Simulation summary

When a two-dimensional structure of WVS₂Te₂ (-1.5% in-plane biaxial strain) is calculated with r²SCAN (remark: doubtful), the WF is 4.6 eV.
When Li3SI (R3) is calculated with r²SCAN+D4 (remark: without LO-TO splitting), the highest Γ-point phonon frequency is 483 1/cm.
We ran rVV10 on NiPS4 (C2/m) and found that its E_f is -0.3 eV/atom.
When YTaO₄ (P4̄m2) (pressurized to 3 GPa) is calculated with revTPSS, the calculated Eg^dir is 2.836 eV. In the lab, YTaO4 (C2/c) at ambient pressure shows a band gap of 5.0 eV (transmittance).
We ran PBEsol on ordered Nb₀.₅Ta₀.₅W (P4/mmm) and found that its elastic constant C13 is 188.8 GPa, its elastic constant C33 is 402.9 GPa, its elastic constant C44 is 73.06 GPa, its polarization-averaged intraband plasma energy is 8.188 eV, its intraband plasma energy for polarisation parallel to the basal plane is 8.158 eV and its ωp ∥ c is 8.249 eV.
We ran LDA on cubic TiC and found that its ρ_calc is 5.127 g/cm3, its mean nearest-neighbour (NN) spacing is 2.132 Å, its a-axis lattice constant is 4.265 Å and its average Ti-site bond length (6 nearest neighbors) is 2.132 Å. When it is measured, the density is 4.9 g/cm³ (fibre) and a = 4.319 Å (NaCl type).
When body-centered cubic Li is calculated with optB88-vdW, the K0 is 14 GPa. As measured, Li (Im-3m) has a bulk modulus of 12 GPa (298 K).
We ran LDA on In₂O₃ (R3̄) and found that its V/N is 13 A^3/atom. When In2O3 (R-3c) is measured, the volume is 12.61 Å³/atom (diffraction).
We ran rev-vdW-DF2 on PbMgSe₂ (R3m) and found that its V/N is 29 A^3/atom.
We ran GW (G0W0@LDA) on AlBN₂ (P6̄m2) (pressurized to 2 GPa) and found that its calculated bandgap is 3.5 eV.
When K₄PI (R3̄m) is calculated with r²SCAN, the V/N is 44 A^3/atom.
When MoSb₂ (Pnnm) (under biaxial strain of +0.8% in the (001) plane) is calculated with PBE, the calculated bandgap is 0.0 eV.
We ran rev-vdW-DF2 on MnVS3 (C2/m) (remark: doubtful: the gap is so narrow that the bands may be crossed or inverted) and found that its calculated Eg^dir is 0.229 eV.
We ran CHGNet 0.3.0 (machine-learned potential) on Ba₂YTaO₆ (P4/mmm) (under uniaxial strain of +2% in the [110] direction, other dimensions fixed) and found that its energy relative to the unstrained structure is 4.305 meV per atom and its tension-positive uniaxial stress is 4.195 GPa.
We ran SevenNet-l3i5 (machine-learned potential) on Hf2Nb2TaC5 (R3m) (remark: without LO-TO splitting) and found that its highest Γ-point phonon frequency is 649 1/cm.
When CuPt-ordered InGaSb2 (R3m) (+1% biaxial strain in the (0001) plane) is calculated with PBEsol, the εzz (z normal to the (0001) plane) is -0.621 %.